DFT results

Gd3CoNi (space group C2/m)
functional: PBE+U
net spin moment: 4.4 Bohr magnetons per atom
lab value: net moment 4.42 μB/atom (in a field of 70 kOe, at 5 K, by magnetisation measurements, on a polycrystal)

SrI$_{2}$ (space group Pnma, orthorhombic), [100] axis strained uniaxially by -0.75%
functional: PBE
unit cell dimension a: 12.48 Å
length of lattice vector b: 5.055 Å
unit cell dimension c: 8.525 Å
density: 4.217 g/cm^3
mean nearest-neighbour (NN) spacing: 3.361 Å
minimum first-shell distance around Sr: 3.335 Å
lab value: SrI2 (Pnma): a = 12.328, b = 4.92, c = 8.384 Å (diffraction, on the paper's own axes); unstrained SrI2 (Pbca): density 4.55 g/cm³

BaAl4 (space group I4/mmm)
functional: r²SCAN
V/N: 24 A^3/atom

cubic ZrO2 (space group Fm-3m)
functional: optB88-vdW
V/N: 11 A^3/atom
lab value: volume 11.34 Å³/atom (diffraction)